First-principles data

crystal, symmetry, system, method, remark, theoretical band gap Eg [eV], lab value
titanium molybdenum telluride (TiMoTe4), -, 2D form, HSE06, -, 0.00, -
SbBP2, "P-3m1, no. 164", -, LDA, -, 0.00, -
scandium zinc oxide (Sc2ZnO4), "R3m, no. 160", -, LDA, -, 2.66, -
titanium orthosilicate, "P-3m1, no. 164", at 6 GPa, PBE, -, 3.37, -
rutile-type cobalt fluoride, -, -, HSE06, -, 4.89, -
ordered W0.5Mo0.5Se1.5Te0.5, "P3m1, no. 156", "ε_[1-100] = -0.75%, uniaxial", HSE06@PBE, -, 1.07, -
Ti2CuAl intermetallic, "Cmmm, no. 65", at 6 GPa, PBEsol, -, 0.00, -
scandia, "C2/m, no. 12", -, PBE, -, 4.15, "Sc2O3 (bixbyite, Ia-3): band gap 6.3 eV"
Hf3Mo3C2N4, "P-3m1, no. 164", at 20 GPa, vdW-DF-C09, -, 0.00, -
GaAlN2, P3m1, -0.5% biaxial strain in the (0001) plane, HSE06@PBE, -, 4.23, -
W2MoO9, Cmmm, "+1.6% biaxial strain in the (100) plane, other dimensions held", LDA, doubtful: the gap is so narrow that the bands may be crossed or inverted, 0.04, -
GeSb2Se4, -, "2D form, biaxially strained in plane by +1.2%", optB86b-vdW, -, 0.00, -
tantalum niobium oxide (TaNbO5), "I4mm, no. 107", -, PBE0@PBE, -, 3.83, -
In4Ga2Sb3As3, "P-4m2, no. 115", "ε_[110] = +3%, uniaxial", PBE, -, 0.00, -
yttrium scandium aluminum nitride (Y3Sc2AlN6), "Cm, no. 8", -, rSCAN, -, 0.71, -
ordered Sr0.5Ca0.5O, "R-3m, no. 166", -, r2SCAN, -, 3.90, -
YTaBr2Cl6, "P1, no. 1", "ε_[001] = +0.5%, uniaxial", HSE06@PBE, -, 3.00, -
Nb2Ti2CN3, Cmmm, "-2.25% uniaxial strain along [001], other dimensions held", PBEsol, -, 0.00, -
rock-salt BaS, Fm-3m, -, HSE06@PBE, -, 3.12, "band gap 3.8 eV (rock salt, indirect)"
ordered SnReSe0.5Te3.5, "P3m1, no. 156", -, PBEsol, -, 0.00, -
In2BSbAs2, "Imm2, no. 44", -, HSE06, -, 0.87, -
tin platinum sulfide (Sn4PtS10), "P-3m1, no. 164", constrained to the Sn4PtSe10 lattice, HSE06, -, 1.07, -
marcasite-type RuAs2, Pnnm, -, HSE06, -, 1.05, "band gap 0.69 eV (powder, temperature-dependent resistivity)"
ordered Ga1.5Al0.5O3, "R3, no. 146", -, PBEsol, -, 3.29, "Ga1.5Al0.5O3 (alloy, monoclinic beta, C2/m): band gap 5.15 eV (film, XPS energy loss onset)"
monoclinic ZrO2, P21/c, -, HSE06@PBE, -, 5.63, "band gap 5.83 eV (monoclinic, direct)"
ordered GeS0.25Se0.25Te0.5, "Pm, no. 6", "(001) biaxial strain, ε∥ = -2.4%, ε⊥ = 0", optB88-vdW, doubtful: the gap is so narrow that the bands may be crossed or inverted, 0.13, -
BiTeCl, P63mc, "+2% biaxial strain in the (0001) plane, other dimensions held", HSE06@PBE, -, 1.61, "unstrained BiTeCl (polar hexagonal layered, P63mc): band gap 0.7 eV (optical spectroscopy)"
HfSi2N4, "Cc, no. 9", -, PBEsol, -, 1.79, -
wurtzite AlSb, P63mc, -, GW (G0W0@PBE), -, 1.67, "AlSb (phase not stated): band gap 1.65 eV (77 K, indirect)"
bcc Fe, Im-3m, "+2.4% uniaxial strain along [001], other dimensions held", PBEsol, -, 0.00, "unstrained Fe (Im-3m): band gap 0 eV (a metal, no gap)"
Fe3Co3S8, R-3m, -1.5% biaxial strain in the (0001) plane, LDA, -, 0.00, -
Mn2NiHgAl4 intermetallic, "Pmmm, no. 47", constrained to the Mn2NiZnAl4 lattice, r2SCAN, -, 0.00, -